Task: estimate the r²SCAN result for D1a WNi4.
Answer: atomic volume 11.4 Å³ per atom
In the lab, WNi4 (I4/m) shows a volume of 11.67 Å³/atom (diffraction).

Task: estimate the HSE result for Fe2CoPd2Ni (No. 99).
Answer: magnetic moment per atom 1.68 μB/atom